{"compound": "TiNb₃Mo₄", "space_group": "Pmmm", "system": "vanadium dopant on a niobium site (site 1 of 2), substitution level 1/12", "method": "DFT (r2SCAN)", "energy of substitution [eV]": 0.22}
{"compound": "Ca2PbBr6", "system": "Cl substituting for Br (next to 1 Ca and 2 Pb) in a sheet, 1 in 18", "method": "HSEsol", "computed largest spacing between adjacent energy levels near the Fermi level [eV]": 4.437, "computed gap between the highest occupied and lowest unoccupied levels [eV]": 4.437}
{"compound": "ordered In₀.₈₇₅Ga₀.₁₂₅P₀.₅As₀.₅", "space_group": "Pmm2", "system": "neutral vacant indium site (Va_In) (site 2 of 4), 32 atoms/cell", "method": "DFT (r2SCAN)", "average outward displacement of the defect's nearest neighbors [Å]": -0.301, "maximum host-atom displacement [Å]": 0.419}
{"compound": "Ag₄Al", "space_group": "I4/m", "method": "DFT (LDA)", "DOS within ~0.2 eV of EF [states/eV per atom]": 0.284}
{"compound": "La4YSn3", "space_group": "I4/mcm", "system": "(101) surface, 8.3 Å film", "method": "DFT (r2SCAN)", "work function Φ [eV]": 3.11}
{"compound": "ordered Cs₀.₅Rb₀.₅CaH₃", "space_group": "Fm3̄m", "method": "DFT (PBEsol)", "isotropic aggregate VP [km/s]": 4.368, "shear sound speed (polycrystalline) [km/s]": 2.718, "θD from elastic constants [K]": 338.5}
{"compound": "IrSn", "space_group": "P-3m1", "system": "Be substituting for Sn, 1 in 18", "method": "DFT (r2SCAN)", "energy of substitution [eV]": 1.24}
{"compound": "YTlSeTe(112̄0) slab", "space_group": "P6̄m2", "system": "d_slab = 10.5 Å", "method": "hybrid DFT (HSE06)", "E_vac − E_CBM [eV]": 2.59}
{"compound": "Cu2SiTe3", "space_group": "Cc", "system": "(010) surface, 6.2 Å film", "method": "mBEEF", "remark": "doubtful: it includes the strain energy of another functional's geometry", "E_surf [J/m^2]": 0.27}
{"compound": "FrMnSb", "space_group": "P4/nmm", "system": "silicon dopant on an antimony site (Si_Sb), substitution level 1/8", "method": "DFT (r2SCAN)", "energy of substitution [eV]": 1.92}
{"compound": "NiRhCo₈Pt", "space_group": "Cm", "method": "DFT (r2SCAN)", "ρ_calc [g/cm3]": 10.77, "average nearest-neighbor distance ⟨dNN⟩ [Å]": 2.471, "lattice parameter a [Å]": 12.96, "lattice parameter b [Å]": 3.603, "c lattice constant [Å]": 5.661, "conventional unit cell angle β [deg]": 105.0}
{"compound": "Mo₃ReS₆Se₂", "space_group": "Pmm2", "system": "neutral sulfur on the selenium site (S_Se), 24 atoms/cell", "method": "r²SCAN+D3(BJ)", "average outward displacement of the defect's nearest neighbors [Å]": -0.026}
{"compound": "SnPt₂S₂Se₄", "space_group": "C2/m", "system": "two-dimensional crystal, number of layers: 1", "method": "optB86b-vdW", "ionization potential [eV]": 6.04}
{"compound": "CaZn2P2", "space_group": "P-3m1", "system": "(10-11) surface, 9.2 Å film", "measured": "CaZn2P2 (P-3m1): ionisation energy 5 eV (powder, photoelectron yield spectroscopy)", "method": "vdW-DF2", "ionization potential [eV]": 5.17}
{"compound": "SrMgAg2Zn2", "space_group": "P-3m1", "system": "(11-20) surface, 9.0 Å film", "method": "BEEF-vdW", "remark": "doubtful", "DOS within ~0.2 eV of EF [states/eV per atom]": 0.525}
{"compound": "LaYBi", "space_group": "I4/mmm", "system": "strontium dopant on a lanthanum site (Sr_La), substitution level 1/10", "method": "hybrid DFT (HSE06)", "energy of substitution [eV]": 0.69}
{"compound": "InMnF₃(100) slab", "space_group": "C2/m", "system": "d_slab = 21.6 Å", "method": "LDA+U", "remark": "not the ground state; doubtful: it includes the strain energy of another functional's geometry", "E_surf [J/m^2]": 0.40}
{"compound": "YSeF", "space_group": "P6₃/mmc", "system": "phosphorus dopant on a selenium site (P_Se), substitution level 1/8", "method": "DFT (PBEsol)", "computed largest spacing between adjacent energy levels near the Fermi level [eV]": 1.285, "computed gap between the highest occupied and lowest unoccupied levels [eV]": 0.000}
{"compound": "Hf3RhPd2Al3", "space_group": "P-62m", "method": "mBEEF", "remark": "doubtful: it includes the strain energy of another functional's geometry", "formation energy [eV per atom]": -0.88}
{"compound": "Ge₂OF₄", "space_group": "Cc", "system": "neutral vacant fluorine site (Va_F) (site 1 of 4), 28 atoms/cell", "method": "r²SCAN+rVV10", "average outward displacement of the defect's nearest neighbors [Å]": -0.096, "maximum host-atom displacement [Å]": 0.286}
{"compound": "Cd₃Hg₃S₅Te", "space_group": "Cm", "system": "neutral vacant sulfur site (Va_S) (site 1 of 3), 36 atoms/cell", "method": "DFT (PBEsol)", "average outward displacement of the defect's nearest neighbors [Å]": -0.208, "maximum host-atom displacement [Å]": 1.125}
{"compound": "CrSnO4", "space_group": "I-4m2", "system": "(100) surface, 3.8 Å film", "method": "r²SCAN+rVV10", "ionization potential [eV]": 6.55}
{"compound": "VHf₂TaC₄", "space_group": "R3̄m", "system": "niobium dopant on a hafnium site (Nb_Hf), substitution level 1/8", "method": "DFT (PBEsol)", "energy of substitution [eV]": 0.76}
{"compound": "K2NiF4-type Ca₂SiO₄(100) slab", "system": "d_slab = 5.3 Å", "method": "HSEsol", "computed lowest direct bandgap [eV]": 3.958}